First-principles data

HfZr3Se8 in P-43m, no. 215, at 2 GPa by DFT (PBEsol) => V/N 22.7 Å³ per atom
W3MoO12 in Pmm2 by DFT (PBE) => V/N 14.4 Å³ per atom
bcc In by WC => V/N 26.3 Å³ per atom [expt.: In (I4/mmm): volume 26.02 Å³/atom (diffraction)]
CsMgCl3 in R-3m, no. 166 by MACE-MPA-0 (machine-learned potential) => V/N 28.9 Å³ per atom
Mn3AgZn2 in Cmmm, no. 65 by MACE-MPA-0 (machine-learned potential) => V/N 14.8 Å³ per atom
Gd2Au7AlP3 in I-4m2 by PBE+U => V/N 19.5 Å³ per atom
HfSSe in P3m1, no. 156, P3m1 order with 50% unlike pairs by PET-MAD-S 1.6+D3(BJ) (machine-learned potential) => V/N 23.6 Å³ per atom
MgTaNbO6 in P42nm by DFT (PBEsol) => V/N 11.4 Å³ per atom